DFT results

As2AuCd4K (No. 166), wavelength: 633, thickness: 10
functional: r2SCAN meta-GGA
chroma C*: 9
share of sunlight that a flat surface absorbs: 55 %
share of daylight that a film 10 nm thick passes: 38 %
width of the hyperbolic range of photon energy: 0.43 eV

Cl3CsSn (No. 36)
functional: HSE06 hybrid DFT
calculated band gap: 4.69 eV
experiment: Cl3CsSn (phase not stated): band gap = 2.8 eV

H4K2Mg (No. 139)
functional: r2SCAN meta-GGA
volume: 15.6 Å³ per atom
experiment: volume = 15.82 Å³/atom (diffraction)

Br4LiSb (No. 52)
functional: r2SCAN+rVV10
net moment: 0.00 μB per atom

Ba3Ga3PbSr2Zn2 (No. 187)
functional: r2SCAN meta-GGA
density: 5.64 g/cm³
cohesive energy: 2.67 eV/atom
states at Fermi level: 0.211 per eV per atom

La3CuSnS7 (P63)
functional: r2SCAN meta-GGA
density: 4.69 g/cm³
energy above competing phases: 177 meV/atom
cohesive energy: 4.92 eV/atom
states at Fermi level: 0.33 per eV per atom
experiment: density = 4.922 g/cm³ (hexagonal, calculated from X-ray cell)

AuNa3O (No. 221)
functional: r2SCAN meta-GGA
mean electron mass: 0.29 electron masses

B3O5Rb (No. 82)
functional: r2SCAN meta-GGA
density: 2.95 g/cm³
energy above competing phases: 114 meV/atom
cohesive energy: 6.19 eV/atom

Ti2O3(CNO)2 (P-1)
functional: r2SCAN+rVV10
remark: without LO-TO splitting
top optical phonon: 2257 cm⁻¹

Bi2S3 (P63mc), temperature: 300, bands: hse06, carriers: electrons, doping: 19
functional: strained cells' levels (r2SCAN, without spin-orbit coupling)
electrons' deformation potential: 4.3 eV

Li2Mo3N6Zn2 (No. 156), temperature: 300
functional: r2SCAN meta-GGA
lattice thermal conductivity along c at 300 K by the Boltzmann equation in r2SCAN: 1.10 W/(m K)

LiNi2P2 (No. 139)
functional: DFT (PBEsol)
phonon-limited resistivity at 300 K along the best direction: 17.02 μΩ cm
ratio of the highest to the lowest resistivity by direction: 1.20
phonon-limited resistivity at 77 K by Ziman's formula: 2.52 μΩ cm
rise of the phonon-limited resistivity with temperature at 300 K: 0.39 % per K
Drude lifetime of the electrons at 300 K: 12.4 fs
plasma energy in PBEsol: 4.53 eV

AgCFHgO3 (No. 1)
functional: at 0 K, r2SCAN
largest clamped Pockels coefficient r: 6.37 pm/V
clamped n³r in the best direction: 53.4 pm/V
largest clamped n³r over the permittivity along the field: 4.77 pm/V

PSeCl (P21/c)
functional: an optimally tuned hybrid (PBE-based)
tuned share of exact exchange at short range: 30.5 %
spread of the Wannier function that it's tuned on: 2.35 Å²

Pd3Pt5P (Cmcm)
functional: r2SCAN meta-GGA
width of the hyperbolic range of photon energy: 0.00 eV
chroma C*: 4
lightness L*: 85
redness a*: 1
yellowness b*: 4
least plasma energy over polarisations: 3.10 eV

tetrarooseveltite (AsBiO4)
functional: HSE06 hybrid DFT
electronic permittivity: 4.68
lowest optical vibration at Γ: 68 cm⁻¹
highest vibration at Γ, with the longitudinal shift: 882 cm⁻¹